Sc3HgS (Pnma), (102)-oriented surface / r²SCAN+rVV10 / surface energy per unit area 1.39 J m⁻²
Hf3Si2 (P4/mbm) / r²SCAN+rVV10 / enthalpy of formation -0.86 eV atom⁻¹
Hf3SnN (Cmcm), (130)-oriented surface / LDA / E_vac − E_F 4.19 eV
ThFeCo4 (P-6m2), (10-10)-oriented surface / r²SCAN / r2SCAN energy change on adsorption of H2 without dissociation -0.14 eV
tetragonal perovskite TiSnO3 (P4mm) / HSE06 / calculated lowest direct bandgap 3.32 eV / calculated fundamental gap including spin–orbit effects 2.13 eV; vs experiment: TiSnO3 (R-3): band gap = 1.82 eV (powder, diffuse reflectance)
Y(SH)2Cl (P21/m) / r²SCAN+rVV10 / K_0 28 GPa
Mn3Al (I4/mmm) / r²SCAN / maximum magnetic moment on an individual atom 3.61 μ_B / spontaneous magnetization 0.44 T / magnitude of the spin polarization at the Fermi level 79 %
rocksalt ScN / r²SCAN+rVV10 / calculated bandgap 0.30 eV; vs experiment: band gap = 0.9 eV
Mg2Rh3Si (Cmmm) / r²SCAN / volume per atom 13.8 A^3/atom
C (Immm) / HSE06+D3 / volume per atom 10.3 A^3/atom; vs experiment: volume = 10.30 Å³/atom (diffraction)
UIrGe (Pnma) / r²SCAN+rVV10 / K_0 162 GPa
La3FeO6 (Cmc21) / r²SCAN / K_0 123 GPa
Sc3TiO (Pm-3m) / r²SCAN+rVV10 / maximum magnetic moment on an individual atom 1.66 μ_B / spontaneous magnetization 0.00 T / magnitude of the spin polarization at the Fermi level 0.00 % / lowest energy among non-FM spin configurations, referenced to FM -98 meV per magnetic atom
AgAuAl2O4 (P-6m2) / DD-r²SCANH with spin-orbit coupling / calculated bandgap 1.63 eV
Mg5Hf3 (P4/mmm) / r²SCAN+rVV10 / enthalpy of formation 0.03 eV atom⁻¹
Sr6YAl(BO3)6 (R-3), neutral O-site vacancy, oxygen-rich environment / r²SCAN / formation enthalpy 6.61 eV
Sn2Te5 (C2/m) / r²SCAN / D_calc 6.47 g/cm³ / ΔE vs. competing phases 50 meV per atom / atomization energy per atom 2.66 eV atom⁻¹ / DOS at E_F 0.19 per eV per atom
AlVO4 (P-1) / r²SCAN / net magnetic moment μ 0.00 Bohr magnetons per atom
CrB-type ScSi (Cmcm) / r²SCAN / mean formation energy of a set of vacancies 2.13 eV
RbGe3As3 (Pnma), (010)-oriented surface, atoms: as cut / r²SCAN+rVV10 / semi-local DFT ionization potential (IP) 4.61 eV / semi-local DFT electron affinity (EA) 3.66 eV
Mg8Sn8Sb15F (C2) / HSEsol / volume per atom 32.3 A^3/atom
Ca3Al2O6 (I4/mmm) / HSE06 / min[E_CB2(k) − E_CB1(k)] for k near the CBM (HSE06, up to 5 eV) 1.27 eV
Rh2In (Pnma) / r²SCAN / K_0 192 GPa
L12 CoNi3 (Pm-3m) / r²SCAN / calculated bandgap 0.00 eV